## Si (space group C2/m), +2.4% biaxial strain parallel to (010)
GFN1-xTB (tight binding) results
calculated band gap E<sub>g</sub>: 0.6 eV
experiment: unstrained Si (diamond cubic, Fd-3m): band gap 1.1 eV

## ordered Ga<sub>0.8</sub>Al<sub>0.2</sub>P (space group R3m)
DFT (PBEsol) results
volume: 20 Å3/atom

## C<sub>20</sub>H<sub>10</sub>Br<sub>8</sub>O<sub>4</sub> (space group P-1)
TASK results
calculated band gap E<sub>g</sub>: 2.6 eV

## NaHCl<sub>2</sub> (space group Pnnm), uniaxial strain ε = +1.5% along [010]
DFT (PBEsol) results
volume: 21 Å3/atom